With revTPSS, we obtain for Nb$_{3}$Ir (space group Pm$\bar{3}$n, No. 223) a unit-cell parameter a of 5.123 Å. In the lab, Nb3Ir (Pm-3n) shows a = 5.133 Å (A15).

With PBE+U, we obtain for Tb$_{3}$Fe$_{5}$O$_{12}$ (space group Ia$\bar{3}$d, No. 230) a unit-cell parameter a of 12.526 Å. In experiments on it, a = 12.434 Å (garnet, 290 K, neutron powder diffraction).

With DFT-PBEsol, we obtain for Ba$_{3}$MgSb$_{2}$O$_{9}$ (space group P6$_{3}$/mmc, No. 194) a unit-cell parameter a of 5.828 Å and a cell parameter along the c axis of 14.439 Å. In experiments on Ba3MgSb2O9 (P63/mmc), a = 5.844, c = 14.409 Å (diffraction).

With HSE06+D3, we obtain for 1T-CrTe$_{2}$ (remark: D3 may have made this false) a unit-cell parameter a of 3.782 Å and a cell parameter along the c axis of 5.778 Å. Measurements on it find a = 3.788, c = 6.103 Å (powder X-ray diffraction).

With r2SCAN0, we obtain for diamond cubic Si (space group Fd-3m) a unit-cell parameter a of 5.427 Å. When it is measured, a = 5.43 Å (face-centred cubic).

With optB86b-vdW, we obtain for AlB2-type VB2 (space group P6/mmm) a unit-cell parameter a of 2.991 Å and a cell parameter along the c axis of 3.019 Å. When it is measured, a = 3, c = 3.06 Å (C32).

Calculations on AuTeI (space group P2$_{1}$/c, No. 14) with HSEsol yield a unit-cell parameter a of 7.463 Å, a b-axis lattice constant of 7.732 Å, a cell parameter along the c axis of 7.231 Å and a unit-cell angle β of 106.89 °. Measurements on AuTeI (P21/c) find a = 7.313, b = 7.624, c = 7.255 Å (crystal structure determination, on the paper's own axes).

With DFT-r2SCAN, we obtain for RbAuI3 (space group C2/m) a unit-cell parameter a of 13.487 Å, a b-axis lattice constant of 7.990 Å, a cell parameter along the c axis of 8.880 Å and a unit-cell angle β of 117.89 °. Experimentally, it has a = 13.447, b = 7.873, c = 8.767 Å (single crystal, 200 K, single-crystal X-ray diffraction, on the paper's own axes).

Calculations on Y$_{5}$Sn$_{3}$ (space group P6$_{3}$/mcm, No. 193) with DFT-HSE06 yield a unit-cell parameter a of 8.941 Å and a cell parameter along the c axis of 6.578 Å. Experimentally, Y5Sn3 (P63/mcm) has a = 8.902, c = 6.536 Å (precipitate in Ti alloy).

Calculations on chalcopyrite AgInSe$_{2}$ (space group I$\bar{4}$2d, No. 122) with BLYP yield a unit-cell parameter a of 6.337 Å and a cell parameter along the c axis of 12.327 Å. Experimentally, it has a = 6.09, c = 11.67 Å (chalcopyrite).

Calculations on RbBa$_{2}$P$_{5}$O$_{15}$ (space group Pc, No. 7) with revPBE+D3 yield a unit-cell parameter a of 8.756 Å, a b-axis lattice constant of 7.340 Å, a cell parameter along the c axis of 14.004 Å and a unit-cell angle β of 128.41 °.

With BLYP, we obtain for perovskite NaMgF$_{3}$ (space group Pnma, No. 62) a unit-cell parameter a of 5.594 Å, a b-axis lattice constant of 7.803 Å and a cell parameter along the c axis of 5.448 Å. When NaMgF3 (Pnma) is measured, a = 5.486, b = 7.66, c = 5.354 Å (250 K, diffraction, on the paper's own axes).